Simulation summary

Te (space group Pm-3m), pressurized to 1.5 GPa | DFT-r2SCAN | N(E) within ~0.2 eV of EF: 0.548 states/eV per atom
SrCaCd2O4 (space group P4/mmm) | r2SCAN+rVV10 | N(E) within ~0.2 eV of EF: 0.071 states/eV per atom
Sc4YN5 (space group I4/mmm), +1% uniaxial strain along [001], other dimensions held | DFT (LDA) | N(E) within ~0.2 eV of EF: 0.030 states/eV per atom
Ru4Mo (space group P-6m2), under biaxial strain of -2% in the (0001) plane | WC | N(E) within ~0.2 eV of EF: 0.924 states/eV per atom
Ga2AsSb (space group P-4m2), pressurized to 1 GPa | DFT-PBEsol | N(E) within ~0.2 eV of EF: 0.394 states/eV per atom
MoW6 (space group Fmmm), under biaxial strain of +2% in the (010) plane | DFT-PBEsol | N(E) within ~0.2 eV of EF: 0.509 states/eV per atom | elastic strain energy: 19.72 meV per atom | average of the two in-plane principal stresses (tension taken as positive): 9.861 GPa
Ba2TiTaO6 (space group P4/mmm) | DFT (LDA) | N(E) within ~0.2 eV of EF: 0.227 states/eV per atom
CdHg (space group P-6m2) | DFT-PBE | N(E) within ~0.2 eV of EF: 0.313 states/eV per atom | mean Fermi velocity ⟨vF⟩: 12.13 10⁵ m/s
Al2AgNi (space group R3m), under biaxial strain of +3% in the (0001) plane | DFT-r2SCAN | N(E) within ~0.2 eV of EF: 0.496 states/eV per atom | mean Fermi velocity ⟨vF⟩: 5.603 10⁵ m/s
α-Ta2C, (0001) in-plane biaxial strain of +2%, no out-of-plane cell relaxation | MS2 | N(E) within ~0.2 eV of EF: 0.242 states/eV per atom | mean Fermi velocity ⟨vF⟩: 4.179 10⁵ m/s | elastic strain energy: 21.43 meV per atom | average of the two in-plane principal stresses (tension taken as positive): 12.25 GPa
WTiSi4 (space group Amm2) | DFT-PBE | N(E) within ~0.2 eV of EF: 0.564 states/eV per atom
SnMgSe2 (space group P4/mmm) | DFT-PBEsol | N(E) within ~0.2 eV of EF: 0.079 states/eV per atom | shear modulus (VRH average): 33.10 GPa | Hill-averaged Young's modulus: 83.61 GPa | elastic constant C11: 100.8 GPa | elastic constant C12: 57.99 GPa | elastic constant C13: 18.20 GPa
NbTiN2 (space group P4/mmm), under biaxial strain of +2.4% in the (110) plane | DFT-r2SCAN | N(E) within ~0.2 eV of EF: 0.497 states/eV per atom | mean Fermi velocity ⟨vF⟩: 7.186 10⁵ m/s | elastic strain energy: 24.87 meV per atom | average of the two in-plane principal stresses (tension taken as positive): 15.49 GPa
Nb2HfN3 (space group I4/mmm), under biaxial strain of +1.5% in the (110) plane | r2SCAN+SOC | N(E) within ~0.2 eV of EF: 0.309 states/eV per atom
CrB-type CaSi | SCAN | N(E) within ~0.2 eV of EF: 0.385 states/eV per atom
Li2AuAsTe4 (space group P-42m) | PBE+D4 | N(E) within ~0.2 eV of EF: 0.431 states/eV per atom
TiTa2W2Cr (space group C2/m), +3.6% uniaxial strain along [100] | r2SCAN+rVV10 | N(E) within ~0.2 eV of EF: 0.404 states/eV per atom
PtCo3Fe2 (space group Cmmm), uniaxial strain ∥ [001]: -3% | DFT-PBE | N(E) within ~0.2 eV of EF: 0.819 states/eV per atom | electron spin polarization in an energy window around EF: -61.70 % | largest single-site spin moment (m_max): 2.746 μ_B
Re2Nb (space group P-3m1) | PBEsol+SOC | N(E) within ~0.2 eV of EF: 0.834 states/eV per atom | mean Fermi velocity ⟨vF⟩: 4.885 10⁵ m/s
Ni2GeSi (space group Pmm2), uniaxial strain ∥ [100]: -1% | DFT-r2SCAN | N(E) within ~0.2 eV of EF: 0.285 states/eV per atom | mean Fermi velocity ⟨vF⟩: 6.201 10⁵ m/s
CsCl-type AlCo, (110) in-plane biaxial strain of +1%, no out-of-plane cell relaxation | DFT-PBEsol | N(E) within ~0.2 eV of EF: 0.469 states/eV per atom | mean Fermi velocity ⟨vF⟩: 3.012 10⁵ m/s
Mo2W3 (space group Fmmm), under biaxial strain of +2% in the (001) plane | DFT-PBE | N(E) within ~0.2 eV of EF: 0.519 states/eV per atom | elastic strain energy: 18.99 meV per atom | average of the two in-plane principal stresses (tension taken as positive): 9.037 GPa
GaAuLi2 (space group F-43m), pressurized to 5 GPa | DFT (LDA) | N(E) within ~0.2 eV of EF: 0.284 states/eV per atom | mean Fermi velocity ⟨vF⟩: 10.63 10⁵ m/s
L21 SnCuRh2, under biaxial strain of +2.4% in the (001) plane | DFT-PBE | N(E) within ~0.2 eV of EF: 0.389 states/eV per atom | mean Fermi velocity ⟨vF⟩: 5.218 10⁵ m/s | elastic strain energy: 9.012 meV per atom | average of the two in-plane principal stresses (tension taken as positive): 4.260 GPa
AlCuO2 (space group I4mm), pressurized to 8 GPa | PBE+D3(BJ) | N(E) within ~0.2 eV of EF: 0.315 states/eV per atom | mean Fermi velocity ⟨vF⟩: 3.129 10⁵ m/s
TaHfC2 (space group P4/mmm) | DFT-PBEsol | N(E) within ~0.2 eV of EF: 0.267 states/eV per atom | mean Fermi velocity ⟨vF⟩: 8.006 10⁵ m/s | shear modulus (VRH average): 216.0 GPa | Hill-averaged Young's modulus: 522.8 GPa | elastic constant C11: 570.6 GPa | elastic constant C12: 202.9 GPa [experiment: TaHfC2 (alloy, Fm-3m): Young's modulus = 523.8 GPa]
NiFe2 (space group P-3m1), under biaxial strain of -3.6% in the (0001) plane | DFT (LDA) | N(E) within ~0.2 eV of EF: 1.514 states/eV per atom | mean Fermi velocity ⟨vF⟩: 2.502 10⁵ m/s | electron spin polarization in an energy window around EF: -31.75 % | largest single-site spin moment (m_max): 2.251 μ_B
RbLaAl2Ge2 (space group Pmm2), on the lattice of CsLaAl2Ge2 | DFT-PBEsol | N(E) within ~0.2 eV of EF: 0.489 states/eV per atom
NaIn (space group R-3m) | PBE+D3(BJ) | N(E) within ~0.2 eV of EF: 0.442 states/eV per atom | mean Fermi velocity ⟨vF⟩: 9.288 10⁵ m/s
Sn2SbNbO6 (space group Pmm2) | DFT-PBE | N(E) within ~0.2 eV of EF: 0.237 states/eV per atom
InAuPdPt (space group Pmm2), under biaxial strain of -1% in the (001) plane | DFT-PBEsol | N(E) within ~0.2 eV of EF: 0.282 states/eV per atom | mean Fermi velocity ⟨vF⟩: 8.460 10⁵ m/s
TaHfPb2O6 (space group P4/mmm), (001) in-plane biaxial strain of +1%, no out-of-plane cell relaxation | DFT-PBEsol | N(E) within ~0.2 eV of EF: 0.332 states/eV per atom | elastic strain energy: 3.462 meV per atom | average of the two in-plane principal stresses (tension taken as positive): 4.402 GPa